Simulation summary

formula & symmetry & system & experiment & functional & remark & result \\
\hline
tausonite (strontium titanate) & - & - & - & PBE & doubtful & hole mass (harmonic mean over directions) 1.171 m_e \\
InGaNAs & Pmm2, no. 25 & - & - & PET-OMat-S (machine-learned potential) & - & volume 19.5 Å³/atom \\
bismuth selenide & - & 2D sheet & - & PBE+D3(BJ) & - & electron affinity 4.98 eV \\
HfZrCN & Pm & 2 + 2 superlattice & - & r2SCAN+rVV10 & doubtful: it includes the strain energy of another functional's geometry & formation energy -1.64 eV/atom \\
HfZrTa2S8 & P2/m & - & - & PBE+D3(BJ) & - & density of states within about 0.4 eV of the Fermi level 0.346 states/eV per atom \\
PtClBr & - & sheet & - & LDA & - & density of states within about 0.2 eV of the Fermi level 2.026 states/eV per atom \\
ZrSnS$_4$ & C2/m, no. 12 & - & - & PBE+D3(BJ) & - & volume 22.4 Å³/atom \\
MoSTe & - & 2D sheet, parallel bilayer, S-on-Mo stacking & - & HSE06 & - & computed smallest direct gap 0.861 eV \\
tantalum disulfide & - & 2D sheet, two monolayers stacked with a 180° twist, sulfur above tantalum & - & PBE+D3(BJ) & - & lattice constant a 3.306 Å; mean distance to the nearest neighbour 2.469 Å; height between the outermost atoms 9.167 Å; spacing of the two layers' centres 6.029 Å \\
MoWSi$_2$C$_4$ & P3m1, no. 156 & (2+2) SL & - & PET-OMat-S (machine-learned potential) & - & volume 11.7 Å³/atom \\
YBiO$_2$Cl$_2$ & P4mm, no. 99 & (1+1) SL & - & WC & doubtful & hole mass (harmonic mean over directions) 0.671 m_e \\
platinum & Fm$\bar{3}$m, no. 225 & - & volume 15.08 Å³/atom (diffraction) & r²SCAN & - & volume 15.4 Å³/atom \\
tungsten disulfide & - & 2D sheet, two monolayers stacked with a 180° twist, sulfur above tungsten & - & r²SCAN & - & electron affinity 3.97 eV \\
FeSeS & Pmn21 & - & - & PBEsol & - & mean distance to the nearest neighbour 2.244 Å; lattice constant a 3.444 Å; lattice constant c 5.512 Å; mean distance from Se to its 4 nearest neighbours 2.340 Å \\
lead hafnate & P4mm, no. 99 & - & PbHfO3 (perovskite, Pbam): band gap 3.4 eV (optical measurement) & PBEsol & - & computed band gap 2.19 eV \\
Co$_2$Pd$_2$BiSbAs$_2$ & Pmm2, no. 25 & (2+2) SL & - & r²SCAN & - & mean distance from Bi to its 6 nearest neighbours 2.702 Å \\